DFT results

LDA+U predicts that F₅SnV in Immm (↑↓↑↓ spin stacking of (001) planes) has a largest on-site spin moment of 1.841 μ_B.
r²SCAN gives Ti3Au2In in P4/mmm (remark: doubtful) a largest on-site spin moment of 0.749 μ_B.
HSE06 predicts that C₃CsMnN₃ in Fm3̄m (uniaxial strain ε = -0.75% along [111]) has a largest on-site spin moment of 1.800 μ_B.
As measured, NiSb2O6 (P42/mnm) at ambient pressure has an ordered moment of 1.6 μB (for Ni, 1.5 K, neutron powder diffraction). LDA predicts that PbSb2O6-type nickel antimonate (pressure: 4.5 GPa) has a largest on-site spin moment of 1.594 μ_B.